PET-OMat-S (machine-learned potential) gives Cs₂Na₂NiPdSe₄ [#25] a volume of 29.5 Å3/atom.

DFT-PBEsol gives Mn₃Ge [#221] (-3% uniaxial strain along [001]) a volume of 11.6 Å3/atom.

HSE06+D3 gives C4H20B4Cl2N2O6 [P-1] (at 1 GPa) a volume of 8.8 Å3/atom.

MACE-MPA-0 (machine-learned potential) gives YbCo₂Ga₂ [#139] (-3% biaxial strain in the (001) plane) a volume of 16.0 Å3/atom.

TM gives AgInSeTe [R3m] (-1.2% biaxial strain in the (0001) plane) a volume of 30.4 Å3/atom.

SevenNet-0 (machine-learned potential) gives La₂OsRhSi₄ [#38] a volume of 19.2 Å3/atom.

DFT-PBEsol gives YTiBr6 [Fm-3m] a volume of 36.9 Å3/atom.

vdW-DF3-opt1 gives Rh₄PtSi₂ [#166] a volume of 14.3 Å3/atom.

MACE-MPA-0 (machine-learned potential) predicts that KLaNbTiO₆ [#216] has a volume of 12.8 Å3/atom.

DFT-PBEsol predicts that Ca₂Co₂Cu [#71] (spins parallel) has a volume of 17.7 Å3/atom.

rVV10 predicts that C₈H₆N₂O₂S₄ [#2] has a volume of 12.2 Å3/atom. Measurements on it find a volume of 12.81 Å³/atom (298 K, diffraction).

PET-MAD-S 1.6 (machine-learned potential) predicts that KBaP [#216] (-2.4% biaxial strain in the (110) plane) has a volume of 35.8 Å3/atom.

EAM (force field) gives NiAg₈ [#139] a volume of 16.6 Å3/atom.

DFT-PBEsol predicts that ordered Ga₀.₇₅Al₀.₂₅P₀.₂₅Sb₀.₇₅ [#160] (-0.5% biaxial strain in the (0001) plane) has a volume of 26.4 Å3/atom.

r2SCAN+SOC predicts that Ni₂GeS₄ [#227] (+3% biaxial strain in the (001) plane) has a volume of 16.9 Å3/atom.

DFT-r2SCAN gives ordered Si₀.₅Ge₀.₁₂₅Sn₀.₃₇₅ [#156] (-0.8% biaxial strain in the (0001) plane) a volume of 25.3 Å3/atom.

PET-OMat-S (machine-learned potential) gives MgPbSe₂ [#12] a volume of 25.5 Å3/atom.

MACE-MPA-0 (machine-learned potential) gives Li2UO4 [Cmmm] (remark: doubtful: it relaxed to a cell whose proportions differ from the given one's by over 8%) a volume of 13.4 Å3/atom. As measured, Li2UO4 (Pnma) has a volume of 11.73 Å³/atom (diffraction).

WC gives Zr₂AuAl₃ [#166] a volume of 17.5 Å3/atom.

r2SCAN+rVV10 gives C2GeSi [R3m] (at 4 GPa) a volume of 11.5 Å3/atom.

DFT-r2SCAN predicts that Ni₅InCu₄Bi₂ [#8] has a volume of 13.9 Å3/atom.

DFT-PBEsol gives ordered Hf₀.₂₅Zr₀.₅Ti₀.₂₅O₂ [#21] (-3% biaxial strain in the (010) plane) a volume of 13.1 Å3/atom.

EAM (force field) gives Ti₂PdNi₃Al₂ [#156] (+2% uniaxial strain along [1-100]) a volume of 15.6 Å3/atom.

BEEF-vdW gives Ga3AlBSb5 [R3m] a volume of 28.2 Å3/atom.

DFT-r2SCAN gives CsPrS₂ [#166] a volume of 31.7 Å3/atom.

SevenNet-0 (machine-learned potential) predicts that TaTiRu₃Co₃ [#115] has a volume of 13.3 Å3/atom.

PET-OMat-S (machine-learned potential) gives Heusler TiCo₂Al [#225] a volume of 12.3 Å3/atom.

DFT-PBEsol predicts that NdY₂O₄Cl [#123] has a volume of 16.8 Å3/atom.

SevenNet-l3i5 (machine-learned potential) predicts that LuIrAl [P-62m] (remark: doubtful: it relaxed to a cell whose proportions differ from the given one's by over 8%) has a volume of 18.6 Å3/atom.

PET-OMat-S (machine-learned potential) predicts that Co₄Ga₃Ge [#123] (at 10 GPa) has a volume of 11.5 Å3/atom.

GFN1-xTB (tight binding) predicts that In2Al6As7P [P3m1] has a volume of 22.8 Å3/atom.

DFT (LDA) gives MgSc₂Se₂S₂ [#5] a volume of 25.3 Å3/atom.